DFT results

tin iron niobium oxide (Sn₂FeNbO₆) (P4/mmm) was studied in MACE-MPA-0 (machine-learned potential) (remark: without LO-TO splitting), where its ω_max(Γ) equals 624 cm-1.

Within DFT (PBEsol), hafnium zirconium niobium oxide (Hf₂ZrNbO₈) (P4̄m2) (-1% biaxial strain parallel to (110)) is found to have a mean atomic volume of 11 A^3/atom.

CdS (cadmium monosulfide) (P6₃mc) (P = 1 GPa) was studied in HSE06@PBE, where its calculated minimum direct energy gap equals 1.988 eV. As measured, CdS (sphalerite, F-43m) at ambient pressure has a band gap of 2.42 eV (298 K).

ordered Pt₂Ge₀.₅Si₀.₅ (C2/m) (P = 1.5 GPa) was studied in PET-OMat-S (machine-learned potential), where its mean atomic volume equals 16 A^3/atom.

Ba2BiNbO6 (Amm2) was studied in DFT (PBEsol) (remark: doubtful), where its electron band mass equals 2.60 m₀.

Within vdW-DF-C09, alpha-titanium nitride bromide (remark: without LO-TO splitting) is found to have an ω_max(Γ) of 657 cm-1.

W₃MoS₂Te₆ (Pm) (P = 2 GPa) was studied in PBE+D3(BJ), where its lattice parameter a equals 6.221 Å, its unit-cell parameter b equals 3.352 Å, its unit-cell parameter c equals 12.76 Å, its density ρ equals 9.229 g/cm^3, its ⟨dNN⟩ equals 2.577 Å and its d_min(S–first shell) equals 2.384 Å.

pyrochlore lutetium dititanate (P = 4 GPa) was studied in HSE03, where its calculated minimum direct energy gap equals 3.997 eV.

Within PET-OMAD-S (machine-learned potential), Sn₂Si₄C₅Ge (Cm) (applied [010]–[100] shear of +6.75%) is found to have an E_strain of 16.53 meV/atom and a tangential stress of 5.825 GPa.

Within MACE-MPA-0 (machine-learned potential), MnP-type nickel monogermanide (-2% biaxial strain parallel to (001)) is found to have a mean atomic volume of 14 A^3/atom. As measured, unstrained NiGe (Pnma) has a volume of 13.40 Å³/atom (diffraction).

Ba₂LaSbO₆ (C2/m) (P = 3 GPa) was studied in DFT (PBEsol), where its distance from lanthanum to the furthest atom in its first coordination sphere equals 2.329 Å and its volume change equals -2.210 %.

Within DFT-LDA, Pb₅C₃Ge₂ (P3m1) (P = 1.5 GPa) is found to have an electronic DOS in a window of about ±0.2 eV centered on the Fermi energy of 0.228 states/eV per atom.

Within optB88-vdW, vanadium molybdenum carbide (VMoC) (P3m1) is found to have an electronic DOS in a window of about ±0.2 eV centered on the Fermi energy of 0.503 states/eV per atom and a mean carrier speed at the Fermi energy of 4.473 10⁵ m/s.

Within EAM (force field), FePt₃Pd₂ intermetallic (Pmmm) is found to have a mean atomic volume of 14 A^3/atom.

Within DFT (PBE), LuF₃ (lutetium(III) fluoride) (P3̄m1) (+2.4% biaxial strain parallel to (0001)) is found to have a hole effective mass mh* harmonically averaged over directions of 2.485 m₀, an E_strain of 8.799 meV/atom and a mean in-plane stress (negative in compression) of 4.690 GPa.

NbSn₂S₃Se₃ (P3m1) was studied in PBE+D3(BJ), where its mean atomic volume equals 22 A^3/atom.

Pb₂Sn₂Se₃Te₃ (Cm) was studied in DFT-LDA, where its electronic DOS in a window of about ±0.2 eV centered on the Fermi energy equals 0.415 states/eV per atom.

Within DFT (PBE), MnCoSe (F-43m) is found to have a mean atomic volume of 15 A^3/atom.

cesium tungsten oxide (CsW₂O₆) (Fd3̄m) (+1% biaxial strain parallel to (001)) was studied in DFT (PBE), where its density ρ equals 6.868 g/cm^3, its ⟨dNN⟩ equals 2.099 Å, its d_min(Cs–first shell) equals 3.278 Å, its distance from cesium to the furthest atom in its first coordination sphere equals 3.341 Å and its perpendicular strain ε⊥ along the (001) normal equals -0.716 %.

Within DFT (PBE), KAuTe5 (Ibam) is found to have a density ρ of 5.216 g/cm^3, a ⟨dNN⟩ of 2.843 Å, a lattice parameter a of 9.739 Å, a unit-cell parameter b of 12.48 Å, a unit-cell parameter c of 18.32 Å and a ⟨dNN⟩ (Te site, 2-fold coordination) of 2.755 Å.

rhombohedral barium metatitanate (R3m) (+0.8% biaxial strain parallel to (0001)) was studied in DFT (PBE), where its mean atomic volume equals 14 A^3/atom. Measurements on unstrained BaTiO3 (R3m) find a volume of 12.83 Å³/atom (diffraction).

Within PET-OMat-S (machine-learned potential), rock-salt ZrN (Fm-3m) is found to have a mean atomic volume of 12 A^3/atom. In the lab, it shows a volume of 11.99 Å³/atom (diffraction).

Within DFT (PBE), cubic perovskite YAlO3 (Pm-3m) is found to have a density ρ of 5.316 g/cm^3, a ⟨dNN⟩ of 2.010 Å, a lattice parameter a of 3.713 Å and a ⟨dNN⟩ (Y site, 12-fold coordination) of 2.626 Å. As measured, YAlO3 (orthorhombic, Pnma) has a density of 5.35 g/cm³ (single crystal, undoped).

Within PBE+D3(BJ), SbVCl4I4 (Pmmm) (+3% shear strain between [100] and [001]) is found to have a net magnetization of 0.1 μB per atom.

rock-salt tantalum(IV) carbide (Fm3̄m) was studied in DFT (PBEsol), where its electronic DOS in a window of about ±0.2 eV centered on the Fermi energy equals 0.312 states/eV per atom, its mean carrier speed at the Fermi energy equals 9.633 10⁵ m/s, its isotropic shear modulus μ (Hill approximation) equals 229.0 GPa, its Young's modulus (Voigt–Reuss–Hill average) equals 562.9 GPa, its c11 equals 775.3 GPa and its c12 equals 131.6 GPa. Experiment gives it a shear modulus of 216 GPa (room-temperature experiment of Brown et al. 1966), a Young's modulus of 550 GPa, a C11 of 550 GPa (B1, single crystal, neutron data) and a C12 of 150 GPa (B1, single crystal, neutron data).

Within HSE06@PBE, magnesium osmium hydride (Mg₂OsH₆) (Fm3̄m) (+3% equibiaxial strain in (111), other strain components zero) is found to have a calculated minimum direct energy gap of 4.522 eV.

Ag₅CuSn₆ intermetallic (P3̄m1) was studied in DFT (PBEsol), where its K0 equals 77 GPa.

calcium zinc oxide (CaZnO₂) (P3m1) (-1% biaxial strain parallel to (0001)) was studied in DFT (PBE), where its calculated minimum direct energy gap equals 2.572 eV.

Within r2SCAN meta-GGA, Ba2YInSe5 (Cmc21) is found to have a hole effective mass mh* harmonically averaged over directions of 0.582 m₀.

zirconium molybdenum sulfide (ZrMo₃S₈) (Pmm2) was studied in PBE+D3(BJ), where its lattice parameter a equals 3.227 Å, its unit-cell parameter b equals 11.95 Å, its unit-cell parameter c equals 5.634 Å, its density ρ equals 4.858 g/cm^3, its ⟨dNN⟩ equals 2.423 Å and its d_min(Zr–first shell) equals 2.490 Å.

Within PET-OMat-S+D3(BJ) (machine-learned potential), HfZrSe4 (I-4m2) (-1.5% uniaxial strain along [001]) is found to have an E_strain of 0.800 meV/atom and a σ_uniaxial (tensile > 0) of -0.703 GPa.

CdSnSi₂O₆ (C2/c) was studied in TPSS, where its hole effective mass mh* harmonically averaged over directions equals 1.354 m₀.